Simulation summary

GGA-PBE run on beta-NaFeO2-type zinc germanium dinitride, biaxially strained by -2% in the (001) plane finished: a-axis lattice constant = 5.400 angstrom, length of lattice vector b = 6.366 angstrom, c = 5.298 angstrom, ρ = 6.054 g cm⁻³, average nearest-neighbor distance = 1.900 angstrom, minimum first-shell coordination distance d_min of Zn = 2.021 angstrom; vs measured: ZnGeN2 (ordered orthorhombic, wurtzite-derived, Pna21): a = 6.44, b = 5.467, c = 5.191 Å (Pna21 setting, x-ray diffraction, on the paper's own axes)
GGA-PBEsol run on HfZrN2 (P-1) finished: a-axis lattice constant = 3.143 angstrom, length of lattice vector b = 5.445 angstrom, c = 6.255 angstrom, ρ = 10.68 g cm⁻³, average nearest-neighbor distance = 2.251 angstrom
GGA-PBE run on CuAlTe2 (I-42d), +1.2% uniaxial strain along [110] finished: a-axis lattice constant = 6.127 angstrom, c = 12.03 angstrom, ρ = 5.087 g cm⁻³, average nearest-neighbor distance = 2.618 angstrom, minimum first-shell coordination distance d_min of Al = 2.663 angstrom, longest Al–X distance (X = first-shell neighbor) = 2.670 angstrom; vs measured: unstrained CuAlTe2 (chalcopyrite, I-42d): a = 5.96, c = 11.77 Å (298 K), density 5.5 g/cm³
GGA-PBEsol run on orthorhombic CoPd (Cmmm), uniaxial [001] strain of -1% finished: a-axis lattice constant = 5.264 angstrom, length of lattice vector b = 10.56 angstrom, c = 3.636 angstrom, ρ = 10.87 g cm⁻³, average nearest-neighbor distance = 2.520 angstrom, minimum first-shell coordination distance d_min of Co = 2.494 angstrom
GGA-PBEsol run on tetragonal Ta2WRu (P4/mmm), uniaxial [110] strain of +1.5% finished: a-axis lattice constant = 3.187 angstrom, c = 6.338 angstrom, ρ = 16.69 g cm⁻³, average nearest-neighbor distance = 2.733 angstrom, minimum first-shell coordination distance d_min of Ta = 2.732 angstrom, longest Ta–X distance (X = first-shell neighbor) = 2.778 angstrom
GGA-PBEsol run on tetragonal AlGa2P3 (I-4m2), biaxially strained by +3% in the (001) plane finished: a-axis lattice constant = 3.970 angstrom, c = 15.86 angstrom, ρ = 3.446 g cm⁻³, average nearest-neighbor distance = 2.384 angstrom, minimum first-shell coordination distance d_min of Al = 2.384 angstrom, longest Al–X distance (X = first-shell neighbor) = 2.384 angstrom
GGA-PBE run on Ni2In-type Mn2Sn, uniaxial [1-100] strain of -0.5% finished: a-axis lattice constant = 4.482 angstrom, c = 5.474 angstrom, ρ = 7.942 g cm⁻³, average nearest-neighbor distance = 2.639 angstrom, minimum first-shell coordination distance d_min of Mn = 2.591 angstrom, longest Mn–X distance (X = first-shell neighbor) = 2.940 angstrom; vs measured: unstrained Mn2Sn (P63/mmc): a = 4.404, c = 5.529 Å (diffraction)
GGA-PBE run on hexagonal Dy6Y4FeZn3 (P6_3/mmc) finished: a-axis lattice constant = 9.411 angstrom, c = 9.543 angstrom
GGA-PBEsol run on triclinic SnC8Si (P1) finished: a-axis lattice constant = 2.794 angstrom, length of lattice vector b = 4.828 angstrom, c = 6.596 angstrom, ρ = 4.954 g cm⁻³, average nearest-neighbor distance = 1.644 angstrom
GGA-PBEsol run on rutile tin(IV) oxide (P4_2/mnm), biaxially strained by +2% in the (001) plane finished: a-axis lattice constant = 4.866 angstrom, c = 3.171 angstrom, ρ = 6.666 g cm⁻³, average nearest-neighbor distance = 2.071 angstrom, minimum first-shell coordination distance d_min of O = 2.071 angstrom, longest O–X distance (X = first-shell neighbor) = 2.109 angstrom; vs measured: unstrained SnO2 (cassiterite, P42/mnm): density 6.99 g/cm³ (pure material); unstrained SnO2 (rutile, P42/mnm): a = 4.737, c = 3.186 Å (298 K)
GGA-PBEsol run on trigonal LaBiIn2O6 (P-3m1), biaxially strained by -1.6% in the (0001) plane finished: a-axis lattice constant = 3.710 angstrom, c = 12.68 angstrom, ρ = 7.401 g cm⁻³, average nearest-neighbor distance = 2.168 angstrom, minimum first-shell coordination distance d_min of In = 2.099 angstrom, longest In–X distance (X = first-shell neighbor) = 2.142 angstrom
GGA-PBEsol run on monoclinic NaLiW2O4 (C2/m) finished: a-axis lattice constant = 11.24 angstrom, length of lattice vector b = 2.819 angstrom, c = 5.074 angstrom, ρ = 9.623 g cm⁻³, average nearest-neighbor distance = 2.104 angstrom, lattice angle β of the conventional cell = 97.52 °
PBE+D3(BJ) run on tetragonal CuZnCl4 (P-4m2) finished: a-axis lattice constant = 3.640 angstrom, c = 10.58 angstrom, ρ = 3.208 g cm⁻³, average nearest-neighbor distance = 2.265 angstrom, minimum first-shell coordination distance d_min of Cu = 2.244 angstrom, longest Cu–X distance (X = first-shell neighbor) = 2.244 angstrom
GGA-PBE run on monoclinic hafnium dioxide, biaxially strained by +2% in the (001) plane finished: a-axis lattice constant = 5.267 angstrom, length of lattice vector b = 5.313 angstrom, c = 5.271 angstrom, ρ = 9.640 g cm⁻³, average nearest-neighbor distance = 2.120 angstrom, minimum first-shell coordination distance d_min of O = 2.089 angstrom; vs measured: HfO2 (P21/c): a = 5.116, b = 5.172, c = 5.295 Å (on the paper's own axes); unstrained HfO2 (monoclinic, baddeleyite type, P21/c): density 10.108 g/cm³ (298 K, X-ray density)
GGA-PBEsol run on rhombohedral InFe3O6 (R3) finished: a-axis lattice constant = 5.119 angstrom, c = 13.80 angstrom, ρ = 6.017 g cm⁻³, average nearest-neighbor distance = 1.938 angstrom
GGA-PBEsol run on tetragonal BaPbTi2O6 (I4mm) finished: a-axis lattice constant = 5.555 angstrom, c = 8.224 angstrom, ρ = 7.017 g cm⁻³, average nearest-neighbor distance = 2.042 angstrom
rev-vdW-DF2 run on trigonal W2Se3Te (P3m1), biaxially strained by +3% in the (0001) plane finished: a-axis lattice constant = 3.460 angstrom, c = 13.17 angstrom, ρ = 8.907 g cm⁻³, average nearest-neighbor distance = 2.602 angstrom, minimum first-shell coordination distance d_min of Te = 2.732 angstrom, longest Te–X distance (X = first-shell neighbor) = 2.732 angstrom
r²SCAN run on tetragonal Hf3ZrO8 (P-42m) finished: a-axis lattice constant = 5.067 angstrom, c = 5.209 angstrom, ρ = 9.370 g cm⁻³, average nearest-neighbor distance = 2.059 angstrom
GGA-PBE run on rhombohedral Mg4SiGe (R-3m), biaxially strained by +0.8% in the (0001) plane finished: a-axis lattice constant = 4.553 angstrom, c = 22.03 angstrom, ρ = 2.493 g cm⁻³, average nearest-neighbor distance = 2.757 angstrom, minimum first-shell coordination distance d_min of Ge = 2.768 angstrom, longest Ge–X distance (X = first-shell neighbor) = 2.787 angstrom
r²SCAN run on Nb4CN3 (Pm-3m) finished: a-axis lattice constant = 4.428 angstrom, ρ = 8.139 g cm⁻³, average nearest-neighbor distance = 2.214 angstrom
GGA-PBE run on HfTaTi2Si4 (Pmm2), at 3 GPa finished: a-axis lattice constant = 3.647 angstrom, length of lattice vector b = 7.522 angstrom, c = 4.500 angstrom, ρ = 7.633 g cm⁻³, average nearest-neighbor distance = 2.594 angstrom, minimum first-shell coordination distance d_min of Ti = 2.560 angstrom
GGA-PBEsol run on monoclinic K4CuAgP2 (C2/m), biaxially strained by +1.5% in the (100) plane finished: a-axis lattice constant = 7.410 angstrom, length of lattice vector b = 9.903 angstrom, c = 5.852 angstrom, ρ = 3.015 g cm⁻³, average nearest-neighbor distance = 2.816 angstrom, minimum first-shell coordination distance d_min of K = 3.354 angstrom
GGA-PBEsol run on Ta2W3Mo (Cmm2) finished: a-axis lattice constant = 3.174 angstrom, length of lattice vector b = 4.543 angstrom, c = 13.49 angstrom, ρ = 17.23 g cm⁻³, average nearest-neighbor distance = 2.723 angstrom
rev-vdW-DF2 run on monoclinic Pt3S2Se4 (C2/m), uniaxial [010] strain of -0.8% finished: a-axis lattice constant = 12.10 angstrom, length of lattice vector b = 3.678 angstrom, c = 8.186 angstrom, ρ = 8.852 g cm⁻³, average nearest-neighbor distance = 2.461 angstrom, minimum first-shell coordination distance d_min of S = 2.408 angstrom
GGA-PBE run on cubic BaNiP (P2_13) finished: a-axis lattice constant = 6.359 angstrom
r²SCAN run on rhombohedral Ge5Se2Te3 (R-3m), under an applied pressure of 1 GPa finished: a-axis lattice constant = 4.104 angstrom, c = 50.07 angstrom, ρ = 6.164 g cm⁻³, average nearest-neighbor distance = 2.887 angstrom, minimum first-shell coordination distance d_min of Se = 2.826 angstrom, longest Se–X distance (X = first-shell neighbor) = 2.831 angstrom
r²SCAN run on tetragonal Hf2ZrMoN4 (P4mm) finished: a-axis lattice constant = 3.179 angstrom, c = 9.025 angstrom, ρ = 10.93 g cm⁻³, average nearest-neighbor distance = 2.168 angstrom, minimum first-shell coordination distance d_min of N = 2.072 angstrom, longest N–X distance (X = first-shell neighbor) = 2.453 angstrom
r²SCAN run on monoclinic AuGaTe2 (C2/m) finished: a-axis lattice constant = 7.104 angstrom, length of lattice vector b = 4.116 angstrom, c = 7.074 angstrom, ρ = 8.903 g cm⁻³, average nearest-neighbor distance = 2.894 angstrom, lattice angle β of the conventional cell = 109.7 °
rev-vdW-DF2 run on Mo4S2SeTe5 (Pm) finished: a-axis lattice constant = 5.897 angstrom, length of lattice vector b = 3.411 angstrom, c = 13.64 angstrom, ρ = 7.050 g cm⁻³, average nearest-neighbor distance = 2.558 angstrom, lattice angle β of the conventional cell = 90.06 °
LDA run on Sr2HfSnO6 (I4/m) finished: a-axis lattice constant = 5.638 angstrom, c = 8.158 angstrom, ρ = 7.280 g cm⁻³, average nearest-neighbor distance = 2.143 angstrom, minimum first-shell coordination distance d_min of O = 2.037 angstrom, longest O–X distance (X = first-shell neighbor) = 2.047 angstrom
GGA-PBE run on hexagonal Zr5AgSb3 (P6_3/mcm) finished: a-axis lattice constant = 8.727 angstrom, c = 5.898 angstrom, ρ = 7.933 g cm⁻³, average nearest-neighbor distance = 2.915 angstrom, minimum first-shell coordination distance d_min of Sb = 2.970 angstrom, longest Sb–X distance (X = first-shell neighbor) = 3.103 angstrom
r²SCAN run on orthorhombic ScPb2NbO6 (Pmm2), uniaxial [010] strain of -0.8% finished: a-axis lattice constant = 4.020 angstrom, length of lattice vector b = 8.023 angstrom, ρ = 7.739 g cm⁻³, average nearest-neighbor distance = 2.038 angstrom, longest Nb–X distance (X = first-shell neighbor) = 2.035 angstrom, average lateral strain = 0.351 %